Calculated properties

DFT-HSE06 gives CoPt7 [Fm-3m] an electronic DOS in a window of about ±0.2 eV centered on the Fermi energy of 0.546 states/eV per atom, a near-EF spin polarization of -35.32 % and a largest local magnetic moment (spin contribution) of 2.521 μ_B. DFT-r2SCAN gives orthorhombic InSc3B2N6 [Amm2, no. 38] a volume per atom of 11 Å^3/atom. DFT-PBEsol predicts that trigonal SnNiIn2 intermetallic [P3m1, no. 156] has a volume per atom of 22 Å^3/atom. rVV10 gives tetragonal S [I4/mmm, no. 139] an electronic DOS in a window of about ±0.2 eV centered on the Fermi energy of 0.352 states/eV per atom and an average vF of 8.195 10⁵ m/s. DFT-r2SCAN gives monoclinic CuCo3Se4S4 [C2/m, no. 12] (under +4.5% shear between [010] and [100]) an avg. NN distance rNN of 2.275 Å, a distance from copper to the closest atom in its first coordination shell of 2.259 Å and a longest Cu–neighbour distance in the first coordination sphere of 2.262 Å. r2SCAN+rVV10 predicts that TiSnS2Te2 [P-3m1] has a spectral reflectance at 589 nm of 40.99 %, a refractive index at 589 nm of 3.785, an imaginary refractive index (589 nm) of 1.661, a refractive index at 193 nm of 1.443 and an imaginary refractive index (193 nm) of 2.157. vdW-DF3-opt2 predicts that orthorhombic SrAu2B2 (strontium gold boride) [Fddd, no. 70] (using the SrIr2B2 cell parameters) has an electronic DOS in a window of about ±0.2 eV centered on the Fermi energy of 0.355 states/eV per atom. DFT-PBEsol gives orthorhombic Pt2La2SiGe3 [Amm2, no. 38] (uniaxial [001] strain of -3%) a volume per atom of 20 Å^3/atom. MACE-MPA-0 (machine-learned potential) predicts that tetragonal Ti2Rh4Ni2B (titanium rhodium nickel boride) [I4/mmm, no. 139] has a shear modulus (VRH average) of 90.56 GPa, an E_VRH of 240.1 GPa, an elastic stiffness c11 of 387.4 GPa, an elastic stiffness c12 of 151.9 GPa, an elastic stiffness c13 of 163.8 GPa and an elastic stiffness c33 of 334.5 GPa. TASK predicts that a 2D form of HfZrTi2Se8 (hafnium zirconium titanium selenide) (uniaxial strain of +0.5% in the sheet plane, transverse to the shortest primitive vector) has a theoretical lowest direct band-gap energy E_dir of 0.495 eV. WC predicts that tetragonal RuFe2ZnC (ruthenium iron zinc carbide) [P4/mmm, no. 123] (uniaxial [001] strain of +2.4%) has a volume per atom of 11 Å^3/atom. LAK predicts that TiTa4Hf5 [P4/mmm] (remark: doubtful: it includes the strain energy of another functional's geometry) has an E_f of 0.2 eV/atom. DFT-r2SCAN predicts that rhombohedral Nb6V7 intermetallic [R-3m, no. 166] has a cell length a of 5.048 Å, a unit-cell parameter c of 27.79 Å, a density of 7.425 g/cm^3 and an avg. NN distance rNN of 2.632 Å. DFT-r2SCAN gives tetragonal Co2MnAl4 intermetallic [I4mm, no. 107] (remark: not the ground state; doubtful) a density of 5.281 g/cm^3, an avg. NN distance rNN of 2.463 Å, a cell length a of 2.707 Å, a unit-cell parameter c of 24.09 Å and a mean distance between the manganese site and the 12 closest atoms of 2.538 Å. r2SCAN+D3(BJ) gives trigonal Zr3WS4Se2Te2 [P3m1, no. 156] an electronic DOS in a window of about ±0.4 eV centered on the Fermi energy of 0.481 states/eV per atom. mBJ predicts that monoclinic HfBaAsPO8 [Cm, no. 8] (ε_biax = +1.6% in the (100) plane) (remark: doubtful) has a directional harmonic mean hole mass ⟨1/mh*⟩⁻¹ of 5.927 m_e. rVV10 gives monoclinic Ta4Te5S3 [Cm, no. 8] an electronic DOS in a window of about ±0.4 eV centered on the Fermi energy of 0.684 states/eV per atom. DFT-PBEsol gives tetragonal CdTiN2 (cadmium titanium nitride) [I4_1/amd, no. 141] a lowest q = 0 optical phonon frequency ν_opt (minus sign if imaginary) of -351.5 cm⁻¹. DFT-PBEsol predicts that monoclinic ZrNbCu2Sn4 intermetallic [Cm, no. 8] has a theoretical bandgap of 0.0 eV. HSE06+D3 gives tellurantimony (Sb2Te3) a volume per atom of 32 Å^3/atom. Measurements on it find a volume of 31.97 Å³/atom (302 K, diffraction). PET-OMat-S (machine-learned potential) gives rhombohedral Pb2Cd2SnSe5 (lead cadmium tin selenide) [R-3m, no. 166] (R-3m atomic arrangement with 0% mixed pairs) a volume per atom of 27 Å^3/atom. DFT-HSE06 gives Cd2Hg3S5 [R3m] (-2.4% uniaxial strain along [1-100]) a theoretical bandgap of 0.9 eV. r2SCAN-L gives hexagonal CdCaPH [P6_3mc, no. 186] (ε_biax = +2% in the (0001) plane) a directional harmonic mean hole mass ⟨1/mh*⟩⁻¹ of 0.912 m_e, an E_strain of 4.991 meV/atom and a half-trace of the in-plane stress tensor (compression negative) of 2.126 GPa. DFT-PBEsol predicts that NiAs-type NiSe has an electronic DOS in a window of about ±0.2 eV centered on the Fermi energy of 0.595 states/eV per atom, an average vF of 4.293 10⁵ m/s, a shear modulus (VRH average) of 31.34 GPa, an E_VRH of 87.41 GPa, an elastic stiffness c11 of 190.4 GPa and an elastic stiffness c12 of 129.3 GPa.